First-principles data

Compound & Space group & System & Functional & Remark & Result & observed \\
\hline
In$_2$AlP$_2$Sb & I4mm & - & PBE & - & volume 23.7 Å³/atom & - \\
ordered Si$_{0.5}$Ge$_{0.5}$ & Imm2 & neutral Ge antisite on the Si site (Ge$_{Si}$) (site 5 of 5), 30-atom host supercell, Ge-rich regime & PET-OMat-S (machine-learned potential) & - & formation energy 0.04 eV & - \\
lead(II) bromide (PbBr$_2$) & P$\bar{3}$m1 & atomically thin sheet, 2-layer & PBE0@PBE & - & electron affinity 3.68 eV & - \\
Au$_4$Ga$_2$Sn$_4$BiSb & P$\bar{4}$2m & - & PBE & doubtful: it includes the strain energy of another functional's geometry & formation energy -0.06 eV/atom & - \\
ordered Hf$_{0.5}$Ti$_{0.5}$O$_2$ & P2/c & - & revPBE & - & calculated band gap 2.95 eV & Hf0.5Ti0.5O2 (orthorhombic, Pbcn): optical gap 3.42 eV (nanostructure, nanocrystalline sputtered film, allowed indirect transition, optical transmission) \\
ordered Sn$_{0.75}$Ge$_{0.25}$Sb & P$\bar{3}$m1 & - & PET-OMAD-S (machine-learned potential) & - & shear modulus (Hill average) 23.77 GPa; Young's modulus (Hill average) 62.31 GPa; highest zone-centre vibration of the computed cell 143.8 cm⁻¹ & - \\
V$_2$AlGaO$_6$ & R3 & - & PBEsol & - & formation energy -2.37 eV/atom & - \\
ordered Ge$_{0.25}$Si$_{0.75}$O$_2$ & P$\bar{4}$ & substitutional B impurity at the Si site (B$_{Si}$) (site 1 of 2), substituted fraction x = 1/6 & TPSS & - & calculated widest gap near the Fermi level 4.527 eV; calculated gap between filled and empty levels 0.495 eV & - \\
Cu6Br2FI3 & P31m & - & LAK & - & calculated band gap 0.61 eV & - \\
ordered Mg$_{0.5}$Zn$_{0.5}$O & Pmmn & substitutional Na impurity at the Mg site (Na$_{Mg}$) (site 2 of 2), Na doping level: 12.5% & r²SCAN & - & lattice constant a 3.010 Å; lattice constant b 4.232 Å; lattice constant c 12.05 Å; mean distance from the doped site to its 6 nearest neighbours 2.239 Å; change in volume per atom 0.790 % & - \\
SnSiGe2 & P3m1 & (11-20) surface, 6.1 Å film, hydrogen-capped & LDA & - & surface energy relative to the bulk and H2 molecules 0.250 J/m² & - \\
SrMgSe$_2$(110) slab & P4/mmm & 11.8 Å thick film & HSE06@PBE & - & ionization potential 5.09 eV & - \\
Co2Si & Pnma & (100) surface, 4.9 Å film & PBE & - & density of states within about 0.2 eV of the Fermi level 1.183 states/eV per atom; spin polarisation near the Fermi level -60.13 %; largest spin moment on one atom 1.527 μB & - \\
HfZrS3Se & P3m1 & P substituting for Se, 1 in 4 & LDA & doubtful & net spin moment of the cell 0.003 μB; largest spin moment on one atom 0.001 μB & - \\
α-SnSe & Pnma & - & optB88-vdW & - & volume 29.9 Å³/atom & SnSe (Fm-3m): volume 27.27 Å³/atom (diffraction) \\
Sn$_3$Si$_4$ & R3m & - & PBEsol & doubtful & density of states within about 0.4 eV of the Fermi level 0.176 states/eV per atom & - \\